PET-MAD-S 1.6 (machine-learned potential) gives YSc3Te8 (space group C2) a heat of formation of -1.2 eV/atom. PET-OMat-S (machine-learned potential) gives Zr$_2$CoNiGe$_2$ (space group Pmc2$_1$) a heat of formation of -0.7 eV/atom. HSE06+D3(BJ) predicts that a sheet of Re2SSeTe2 (space group P-1) (1 layer) (remark: doubtful: it includes the strain energy of another functional's geometry) has a heat of formation of -0.2 eV/atom. r2SCAN+SOC gives MgSnP (space group R-3m) a heat of formation of -0.4 eV/atom. MACE-MPA-0 (machine-learned potential) predicts that TaNb$_5$Ru$_6$ (space group Immm) has a heat of formation of -0.3 eV/atom. PBEsol gives Mg3MnSn2Br18 (space group P-1) (remark: doubtful: it relaxed to a cell whose proportions differ from the given one's by over 8%) a heat of formation of -1.0 eV/atom. HSE06 gives Y$_4$N$_2$SSe$_2$ (space group C2/m) (remark: doubtful: it includes the strain energy of another functional's geometry) a heat of formation of -2.1 eV/atom. r2SCAN gives In6Ga4AsP5Sb4 (space group C2) a heat of formation of -0.3 eV/atom. WC gives antifluorite Li$_2$S (remark: doubtful: it includes the strain energy of another functional's geometry) a heat of formation of -1.4 eV/atom. Measurements on it find a formation enthalpy of -441 kJ/mol (298 K). HSE06 gives Nb$_{10}$Mo (space group C2/m) (remark: doubtful: it includes the strain energy of another functional's geometry) a heat of formation of 0.0 eV/atom. SOGGA11 predicts that MoWRe$_2$S$_4$Te$_4$ (space group Cm) (remark: doubtful: it includes the strain energy of another functional's geometry) has a heat of formation of -0.3 eV/atom. r2SCAN+rVV10 gives Ti2Co3NiSi4 (space group C222) a heat of formation of -0.6 eV/atom. LDA gives Rb$_4$OBr$_2$ (space group I4/mmm) (remark: doubtful: it includes the strain energy of another functional's geometry) a heat of formation of -1.6 eV/atom. PBEsol predicts that MgAg2SnSe4 (space group I-42m) has a heat of formation of -0.4 eV/atom. MACE-MPA-0 (machine-learned potential) gives SrMgPdGe2 (space group I-4m2) a heat of formation of -0.6 eV/atom. LDA predicts that wollastonite-type CaGeO$_3$ (remark: doubtful: it includes the strain energy of another functional's geometry) has a heat of formation of -2.6 eV/atom. As measured, CaGeO3 (P-1) has a formation enthalpy of -1280 kJ/mol (298 K, thermochemical tables).